Compound; Symmetry; System; experiment; Functional; Remark; Result
C49 TiSi2; Cmcm; (001) surface, 7.2 Å film; -; DFT-LDA; -; DOS near EF (about ±0.2 eV) 0.462 states/eV per atom
FeMn; Pm-3m; (110) surface, 5.9 Å film; -; r²SCAN; doubtful: two programs disagree under PBEsol; highest spin moment of any atom 3.889 μ_B
AsGaInP; No. 156; (11-20) surface, 6.2 Å film; -; GGA-PBE; -; electron affinity 4.30 eV
MnO6Sr2Zr; No. 123; -; -; GGA-PBEsol; not the ground state; magnetic moment per atom 0.30 μB/atom
Cd4Hg2S3Se3; P3m1; neutral Li interstitial, 36-atom cell, from the pure elements; -; PBE+D3(BJ); doubtful: it includes the strain energy of another functional's geometry; energy of formation -1.08 eV
ilmenite-type ZnGeO3; R-3; (11-20) surface, 7.5 Å film; -; HSE06@PBE; -; electron affinity 4.92 eV
BiSbSe2Te; No. 160; 2D sheet, 3 layers; bulk BiSbSe2Te (phase not stated): band gap 0.3 eV (single crystal, approximate, bulk gap of topological insulator); HSE06@PBE; -; calculated bandgap 1.05 eV
InLa2Ni2; No. 127; (100) surface, 3.8 Å film; -; PET-OMat-S (machine-learned potential); -; surface energy per unit area 0.89 J/m2
Co3Cu2Ni; No. 12; -; -; SevenNet-0 (machine-learned potential); -; bulk modulus 179 GPa
AlInN8Sc6; No. 25; -; -; PET-OMAD-S (machine-learned potential); -; average volume per atom 11.0 Å³/atom
MgN2Si; No. 156; (11-20) surface, 9.3 Å film; -; GGA-PBE; -; ionisation energy 4.70 eV
epsilon-NTa; No. 189; (10-10) surface, 10.5 Å film; NTa (phase not stated): work function 4.3 eV (film, approximate, gate metal); GGA-PBE; -; work function Φ 3.35 eV
Al2As3Ga3P2; No. 44; (100) surface, 8.0 Å film; -; HSE06@PBE; doubtful: the k-points may have missed a band edge, or a crossing of bands; calculated bandgap 1.88 eV
CdPt3; Pm-3m; (111) surface, 4.6 Å film; -; SevenNet-l3i5 (machine-learned potential); -; surface energy per unit area 1.32 J/m2
AsSb3Se6; Cm; -; -; MACE-MPA-0+D3(BJ) (machine-learned potential); -; average volume per atom 25.1 Å³/atom
L11 AgSbTe2; -; (11-20) surface, 8.7 Å film; bulk AgSbTe2 (alloy, Fm-3m): optical gap 0.38 eV (295 K, infrared diffuse reflectance onset); GGA-PBE; -; calculated bandgap 0.28 eV
AuBe5-type Ni5Zr; -; Nb_Zr defect, 1 in 4; -; GGA-PBE; -; highest spin moment of any atom 0.029 μ_B
Co2Ir; No. 164; (11-20) surface, 5.3 Å film; -; r²SCAN; -; "DOS near EF (about ±0.2 eV) 0.891 states/eV per atom; spin polarization ratio near the Fermi energy -46.24 %; highest spin moment of any atom 2.093 μ_B"
BiSbSnTe4; -; 2D sheet; -; GGA-PBEsol; -; "average distance from each atom to its closest neighbor 2.998 Å; vertical height h between the lowest and highest atoms 11.23 Å; lattice constant a 4.304 Å; unit-cell edge length b 7.460 Å; average distance from Sn to its 3 nearest neighbors 2.941 Å"
zinc-blende AlN; -; (110) surface, 9.3 Å film; AlN (phase not stated): electron affinity 1.9 eV (clean surface, approximate); r2SCAN+D3(BJ); -; electron affinity 2.69 eV
ordered Sn0.5Si0.5O2; No. 113; (100) surface, 9.1 Å film; -; GGA-PBE; -; surface energy per unit area 0.74 J/m2
GeN2OSi; No. 8; neutral V_Ge defect, 30-atom cell, from the pure elements; -; GGA-PBEsol; -; energy of formation 10.22 eV
A15 Nb3Ge; Pm-3n; As substituting for Ge, 1 in 8; -; GGA-PBE; doubtful; DOS near EF (about ±0.4 eV) 0.990 states/eV per atom
Ag2Na; No. 227; neutral V_Na defect, 24-atom cell; -; DFT-LDA; -; DOS near EF (about ±0.4 eV) 0.272 states/eV per atom
NaTh3; No. 221; -; -; GGA-PBEsol; -; DOS near EF (about ±0.4 eV) 1.451 states/eV per atom
BaPtP; P213; Se substituting for P, 1 in 8; -; r2SCAN+rVV10; -; DOS near EF (about ±0.4 eV) 0.389 states/eV per atom
Pb3Ti2SnO9; Pm; neutral Pb vacancy (site 2 of 3), 30-atom cell; -; GGA-PBEsol; -; "average displacement of first-nearest-neighbor atoms away from the defect site 0.214 Å; maximum host-atom displacement 0.584 Å"
CO4Si; No. 20; -; -; PBE0@PBE; -; calculated minimum direct band gap 9.268 eV
ordered AlP0.2As0.8; No. 160; (11-20) surface, 6.0 Å film; -; PET-OMat-S (machine-learned potential); -; surface energy per unit area 0.77 J/m2
AlN3Sc2; No. 71; Ge_Al defect, under -1.5% of biaxial strain in the (001) plane ({110} on the underlying cubic axes), 1 in 5; -; GGA-PBEsol; -; "lattice constant a 3.015 Å; unit-cell edge length b 4.353 Å; cell length c 9.223 Å; ⟨dNN⟩ (dopant site, 6-fold coordination) 2.093 Å; relative change in volume per atom 0.178 %"
Al3Ga2InN6; No. 157; -; -; HSE06@PBE; -; calculated bandgap 3.42 eV
CuPt-ordered Ga0.5Al0.5As; No. 160; (11-20) surface, 8.0 Å film; -; GGA-PBEsol; -; "average distance from each atom to its closest neighbor 2.445 Å; slab thickness between the outermost nuclei 6.557 Å; minimum distance between any two atoms 2.431 Å"